DD-RSH-CAM gives C6H12S2 in P-1 a computed band gap of 5.4 eV. DFT (PBEsol) predicts that SrMg2P2 in I4/mmm, No. 139 has a computed band gap of 0.4 eV. LAK predicts that Cu7Cd in Fm-3m, No. 225 has a computed band gap of 0.0 eV. DFT (PBEsol) predicts that BeHg3SeTe3 in Amm2, No. 38 (pressurized to 1 GPa) has a computed band gap of 0.0 eV. DD-r²SCANH predicts that Sn2PtS6 in C2/m, No. 12 (-1.5% biaxial strain parallel to (001)) has a computed band gap of 2.3 eV. DFT (r2SCAN) gives In2TiF6 in C2/m, No. 12 a computed band gap of 1.5 eV. hybrid DFT (HSE06) predicts that InGa3Al4N2As6 in Cm, No. 8 has a computed band gap of 0.9 eV. HSEsol gives UCu2As2 in P-3m1, No. 164 a computed band gap of 0.0 eV. DFT (PBEsol) gives RbNbP2O8 in C2/m, No. 12 a computed band gap of 2.8 eV. DFT (PBEsol) predicts that MnTe in P63/mmc (+2% biaxial strain in the (0001) plane) has a computed band gap of 0.0 eV. Measurements on unstrained MnTe (NiAs type, P63/mmc) find an optical gap of 1.3 eV (bulk, p-d transition). PBEsol+DMFT predicts that MgMnRh2 in Fm-3m, No. 225 (remark: not the ground state) has a computed band gap of 0.0 eV. hybrid DFT (HSE06) gives cubic germanium telluride in Fm-3m, No. 225 a computed band gap of 0.5 eV. In experiments on GeTe (amorphous), the optical gap is 0.5 eV (300 K, photon energy where absorption coefficient is 100 cm-1, optical absorption). SCAN0 predicts that p-chloranil (C6Cl4O2) (+3% biaxial strain parallel to (001)) has a computed band gap of 3.5 eV. DD-r²SCANH predicts that C6H10O3 in P32 (at 2 GPa) has a computed band gap of 8.6 eV. hybrid DFT (HSE06) predicts that AgGaSO in C2, No. 5 (remark: doubtful: a label or description may not fit the structure that was computed) has a computed band gap of 1.2 eV. hybrid DFT (HSE06) predicts that calcium orthogermanate (Ca2GeO4) in Ama2, No. 40 has a computed band gap of 5.2 eV. HISS predicts that Ti3TaMn4 in Fmmm, No. 69 has a computed band gap of 0.0 eV. DD-r²SCANH gives YInAl2N4 in C2/m, No. 12 a computed band gap of 3.2 eV. PBE0@PBE predicts that Ba2SnZr3O9 in P4/mmm, No. 123 has a computed band gap of 5.0 eV. HSEsol gives Ga5Al3PSb7 in Pmm2, No. 25 a computed band gap of 0.9 eV. mBJ predicts that BaGeS2O8 in R-3m has a computed band gap of 5.1 eV. DFT (PBEsol) gives bcc iron in Im-3m, No. 229 a computed band gap of 0.0 eV. As measured, it has a band gap of 0 eV (a metal, no gap). DFT (PBEsol) gives In4P3Bi in I-42m, No. 121 a computed band gap of 0.0 eV. AM05 predicts that BaAl2HfO6 in I-42m has a computed band gap of 3.4 eV. hybrid DFT (HSE06) gives CrRu3 in Pmm2, No. 25 a computed band gap of 0.0 eV. DFT (PBEsol) predicts that Sc4FeZn in P4/mmm, No. 123 (with the lattice vectors of Ti4FeZn) has a computed band gap of 0.0 eV. DFT (LDA) predicts that Cs2TiF2Cl4 in C2/m, No. 12 has a computed band gap of 2.0 eV. r²SCAN+D3(BJ) gives C2H6Hg in P21/c, No. 14 (pressurized to 1 GPa) a computed band gap of 4.6 eV. hybrid DFT (HSE06) gives Cu2HgGeSeTe3 in Cm, No. 8 (remark: doubtful) a computed band gap of 0.3 eV. MS1 predicts that NaMoIn2F6 in Fm-3m, No. 225 has a computed band gap of 1.5 eV. r²SCAN+rVV10 predicts that Mn3GeTe4 in I-42m, No. 121 (with the lattice vectors of Cu3GeTe4) has a computed band gap of 0.0 eV. TASK gives Ba4Ta2O9 in P63/m, No. 176 a computed band gap of 5.5 eV.